| crystal | symmetry | system | functional | result | experimental value |
|---|---|---|---|---|---|
| triclinic Rb4Ag2As2SeS7 | P1, no. 1 | far pair | r2SCAN50 | computed largest Eg near the Fermi energy 5.180 eV; computed gap between the highest occupied and lowest unoccupied levels 5.180 eV | - |
| tetragonal HfO2 | P4_2/nmc, no. 137 | - | LDA+U | computed largest Eg near the Fermi energy 4.462 eV; computed gap between the highest occupied and lowest unoccupied levels 4.462 eV | HfO2 (phase not stated): band gap 6.0 eV |
| tetragonal Sn3Si5 | I-42m, no. 121 | point defect Bi_Sn (site 2 of 2), 1 in 15 | HSE06 | computed largest Eg near the Fermi energy 0.800 eV; computed gap between the highest occupied and lowest unoccupied levels 0.000 eV | - |
| monoclinic TeSO4 | Cc, no. 9 | point defect Li_i^0, 24-atom cell | HSE06 | computed largest Eg near the Fermi energy 1.670 eV; computed gap between the highest occupied and lowest unoccupied levels 1.670 eV; net μ_spin per cell 1 μ_B | - |
| LiInSi2O6 | C2/c | Pb substituting for In, 1 in 4 | B3LYP | computed largest Eg near the Fermi energy 2.728 eV; computed gap between the highest occupied and lowest unoccupied levels 1.538 eV; net μ_spin per cell 1 μ_B; maximum spin magnetic moment on a single atom 0.310 μ_B | - |
| BeO | P42/mnm | Ru substituting for Be, 1 in 16 | HSE06 | computed largest Eg near the Fermi energy 2.503 eV; computed gap between the highest occupied and lowest unoccupied levels 2.503 eV; net μ_spin per cell 2 μ_B | undoped BeO (wurtzite, P63mc): band gap 10.6 eV |
| LiGeBiTe3 | P3m1 | Sn substituting for Bi, 1 in 4 | PBEsol | computed largest Eg near the Fermi energy 0.725 eV; computed gap between the highest occupied and lowest unoccupied levels 0.000 eV | - |
| tetragonal Ag3CuI4 | I-42m, no. 121 | point defect Va_Cu^0, 32-atom cell | HSE06 | computed largest Eg near the Fermi energy 2.568 eV; computed gap between the highest occupied and lowest unoccupied levels 0.000 eV | - |
| gamma-Y2Si2O7 | P2_1/c, no. 14 | point defect Ge_Si, 1 in 8 | SCAN0 | computed largest Eg near the Fermi energy 7.640 eV; computed gap between the highest occupied and lowest unoccupied levels 7.640 eV | - |
| tetragonal Zr2FePtSb2 | I-42d, no. 122 | point defect Ru_Fe, 1 in 4 | RS-DDH | computed largest Eg near the Fermi energy 1.330 eV; computed gap between the highest occupied and lowest unoccupied levels 1.330 eV | - |
| rhombohedral Rb2KAg3Sb2 | R-3m, no. 166 | point defect Na_K, 1 in 4 | WC | computed largest Eg near the Fermi energy 1.076 eV; computed gap between the highest occupied and lowest unoccupied levels 1.076 eV | - |
| ZnN6 | P1 | - | M06-SX | computed largest Eg near the Fermi energy 5.507 eV; computed gap between the highest occupied and lowest unoccupied levels 5.507 eV | - |
| cubic BaSnO3 | Pm-3m | B substituting for Sn, 1 in 8 | r2SCAN | computed largest Eg near the Fermi energy 1.669 eV; computed gap between the highest occupied and lowest unoccupied levels 0.000 eV | undoped BaSnO3 (perovskite, Pm-3m): band gap 3.1 eV |
| rhombohedral Ti2PtNiSi2 | R3m, no. 160 | point defect Ta_Ti (10-fold site), 1 in 8 | HSE06 | computed largest Eg near the Fermi energy 1.150 eV; computed gap between the highest occupied and lowest unoccupied levels 0.000 eV | - |
| Ruddlesden-Popper Ba2ZrO4 | - | point defect Sc_Zr, 1 in 5 | HISS | computed largest Eg near the Fermi energy 4.591 eV; computed gap between the highest occupied and lowest unoccupied levels 0.953 eV; net μ_spin per cell 1 μ_B; maximum spin magnetic moment on a single atom 0.435 μ_B | - |
| monoclinic MgHg3Zn2S6 | Cm, no. 8 | point defect Ga_Zn (site 1 of 2), 1 in 6 | optB88-vdW | computed largest Eg near the Fermi energy 0.548 eV; computed gap between the highest occupied and lowest unoccupied levels 0.000 eV | - |